1. Cu4 Li1 Ti1 in F-43m, #216: PET-OMAD-S (machine-learned potential) volume per atom 13 Å^3/atom
2. WNi3 in P63/mmc: DFT-HSE06 single-crystal elastic constant C33 487.8 GPa, single-crystal elastic constant C44 82.96 GPa, Poisson's ratio (Voigt–Reuss–Hill average) 0.318, v_L (polycrystal) 5.614 km s⁻¹, transverse elastic wave velocity in the polycrystal 2.901 km s⁻¹, Debye temperature derived from elastic moduli 427.6 K
3. In3Al2As3Sb2 in R3m, -1.5% biaxial strain in the (10-10) plane: HSE12s+SOC strain energy 4.785 meV atom⁻¹, mean biaxial stress (tension positive) -1.810 GPa
4. Al1 Si1 Y1 in P4/nmm, #129: DFT-HSE06 calculated band gap 0.0 eV
5. Br4 Ca3 Pb1 Te2 in Pm, #6: r2SCAN+rVV10 calculated band gap 2.9 eV
6. Hf1 S8 Si2 Ti1 in I-4m2, #119: DFT-r2SCAN (remark: doubtful) CBM effective mass 1.91 m0
7. As1 B4 P2 Sb1 in Amm2, #38: DFT-r2SCAN (remark: without LO-TO splitting) highest optical phonon frequency at Γ 759 cm^-1
8. Al3 As4 Bi1 Ga2 in R3m, #160: DFT (LDA) calculated band gap 0.0 eV
9. Nb1 Ni2 Ru4 Ta1 in I4/mmm, #139: mBEEF enthalpy of formation -0.3 eV/atom
10. Hg1 Se2 Te2 Zn3 in P3m1, #156, uniaxial strain ∥ [11-20]: -1.5%: N12 volume per atom 27 Å^3/atom
11. Al4 Hf1 Pt5 in P4/mmm, #123: DFT-HSE06 volume per atom 15 Å^3/atom
12. As1 H1 Hg1 Sr1 in P3m1, #156: DFT-r2SCAN volume per atom 21 Å^3/atom
13. wurtzite CdSe in P63mc, at 6 GPa: r2SCAN+D4 volume per atom 26 Å^3/atom; vs measured: CdSe (P63mc) at ambient pressure: volume 28.05 Å³/atom (diffraction)
14. LaBi2O4Cl in P4/mmm: DFT-HSE06 calculated band gap 2.2 eV; vs measured: LaBi2O4Cl (P21/c): band gap 2.79 eV (powder, optical absorption edge)
15. In3 Mg1 in Pm-3m, #221: SCAN density of states N(E) averaged over approximately E_F ± 0.2 eV 0.338 states/eV per atom
16. Mg1 Rh1 Sc1 Sn1 in F-43m, #216: DFT-PBEsol volume per atom 18 Å^3/atom
17. As2 Ca1 Cu2 Sr1 in P-3m1, #164: WC volume per atom 21 Å^3/atom
18. ordered Cs0.2Na0.8H in C2/m, #12: r2SCAN+D3(BJ) hole effective mass m_h* harmonically averaged over directions 1.448 m0
19. Au2 Mo1 Ta1 in Cmmm, #65: DFT (LDA) enthalpy of formation 0.0 eV/atom
20. La1 Mg4 Y1 in F-43m, #216: DFT-PBEsol lowest q = 0 optical phonon frequency ν_opt (minus sign if imaginary) 72.23 cm^-1
21. Cd2Zn5Te7 in R3m: DFT-r2SCAN hole effective mass m_h* harmonically averaged over directions 0.309 m0
22. MnCo2Bi in Immm: HSE12s density of states N(E) averaged over approximately E_F ± 0.4 eV 0.410 states/eV per atom, spin polarization around the Fermi energy -21.86 %, largest atomic spin magnetic moment 4.507 Bohr magnetons
23. Ag3 F7 Ti1 in R3m, #160, uniaxial strain ∥ [11-20]: +1%: HSE12s calculated band gap 3.8 eV
24. Ag1 Cl12 Ta2 in P-1, #2: rVV10 lowest q = 0 optical phonon frequency ν_opt (minus sign if imaginary) 37.22 cm^-1